{"formula": "cubic cadmium telluride", "case": "-1% biaxial strain parallel to (001)", "xc": "LAK", "volume [Å³ per atom]": 37.3, "measured": "unstrained CdTe (F-43m): volume 34.01 Å³/atom (diffraction)"}
{"formula": "rock-salt strontium selenide", "sg": "Fm-3m", "xc": "GGA-PBEsol", "volume [Å³ per atom]": 29.9, "measured": "volume 30.23 Å³/atom (diffraction)"}
{"formula": "rock-salt magnesium sulfide", "sg": "Fm-3m", "xc": "PET-OMAD-S (machine-learned potential)", "volume [Å³ per atom]": 17.4, "measured": "volume 17.61 Å³/atom (diffraction)"}
{"formula": "2H-silicon carbide", "sg": "P6₃mc", "case": "-1.5% biaxial strain parallel to (0001)", "xc": "EDIP (force field)", "volume [Å³ per atom]": 10.1, "measured": "unstrained SiC (P63mc): volume 10.34 Å³/atom (diffraction)"}
{"formula": "O3-NaTiO₂", "xc": "GGA-PBEsol", "volume [Å³ per atom]": 10.3}
{"formula": "Ba2CaN2", "sg": "I4/mmm", "xc": "PBE+D4", "volume [Å³ per atom]": 25.4}
{"formula": "CdAs2O6", "sg": "P-31m", "case": "+2.25% uniaxial strain along [0001]", "xc": "LDA", "volume [Å³ per atom]": 11.1, "measured": "unstrained CdAs2O6 (P-31m): volume 10.91 Å³/atom (293 K, diffraction)"}
{"formula": "fcc silver", "case": "P = 6 GPa", "xc": "PET-OMAD-S (machine-learned potential)", "volume [Å³ per atom]": 15.9, "measured": "Ag (Fm-3m) at ambient pressure: volume 17.06 Å³/atom (diffraction)"}
{"formula": "Hg₂S", "sg": "Pn-3m", "xc": "r²SCAN", "volume [Å³ per atom]": 37.1}
{"formula": "antifluorite lithium selenide", "sg": "Fm-3m", "xc": "PET-OMat-S (machine-learned potential)", "volume [Å³ per atom]": 18.0, "measured": "volume 18.05 Å³/atom (diffraction)"}
{"formula": "ceria (CeO₂)", "sg": "Fm-3m", "case": "P = 2 GPa", "xc": "LDA", "volume [Å³ per atom]": 12.8, "measured": "CeO2 (Fm-3m) at ambient pressure: volume 13.20 Å³/atom (diffraction)"}
{"formula": "TiTaVC₂", "sg": "R3m", "xc": "r²SCAN", "volume [Å³ per atom]": 11.6}
{"formula": "CuLaO₂", "sg": "C2/m", "xc": "GGA-PBEsol", "volume [Å³ per atom]": 17.7, "measured": "CuLaO2 (R-3m): volume 18.10 Å³/atom (diffraction)"}
{"formula": "beta-brass (CuZn)", "xc": "MACE-MPA-0 (machine-learned potential)", "volume [Å³ per atom]": 13.0, "measured": "volume 12.77 Å³/atom (diffraction)"}
{"formula": "dimolybdenum nitride", "sg": "P4₂/mnm", "xc": "GGA-PBEsol", "volume [Å³ per atom]": 12.1, "measured": "Mo2N (I41/amd): volume 11.76 Å³/atom (diffraction)"}
{"formula": "cubic boron arsenide", "sg": "F-43m", "xc": "revTPSS", "volume [Å³ per atom]": 13.7, "measured": "volume 13.63 Å³/atom (diffraction)"}
{"formula": "Heusler ZrCu₂Al", "xc": "GGA-PBEsol", "volume [Å³ per atom]": 14.7}
{"formula": "B1 calcium oxide", "case": "P = 8 GPa", "xc": "LDA", "volume [Å³ per atom]": 12.4, "measured": "CaO (Fm-3m) at ambient pressure: volume 13.91 Å³/atom (diffraction)"}
{"formula": "fcc copper", "case": "P = 4.5 GPa", "xc": "GFN1-xTB (tight binding)", "volume [Å³ per atom]": 13.2, "measured": "Cu (Fm-3m) at ambient pressure: volume 11.83 Å³/atom (diffraction)"}
{"formula": "InAlP₂", "sg": "P-4m2", "xc": "PET-MAD-S 1.6 (machine-learned potential)", "volume [Å³ per atom]": 23.0}
{"formula": "ZrHg₃", "sg": "Pm-3m", "xc": "GGA-PBEsol", "volume [Å³ per atom]": 20.9, "measured": "volume 20.79 Å³/atom (diffraction)"}
{"formula": "nickel(II) sulfide", "sg": "P4₂/mmc", "xc": "PET-OMAD-S (machine-learned potential)", "volume [Å³ per atom]": 15.1, "measured": "NiS (R3m): volume 14.02 Å³/atom (diffraction)"}
{"formula": "3R-copper aluminum oxide", "case": "-2% biaxial strain parallel to (0001)", "xc": "rigid-ion Morse (force field)", "volume [Å³ per atom]": 9.5, "measured": "unstrained CuAlO2 (R-3m): volume 10.04 Å³/atom (diffraction)"}
{"formula": "rocksaline MgMoN₂", "xc": "PET-OMat-S (machine-learned potential)", "volume [Å³ per atom]": 9.8, "measured": "volume 9.68 Å³/atom (298 K, diffraction)"}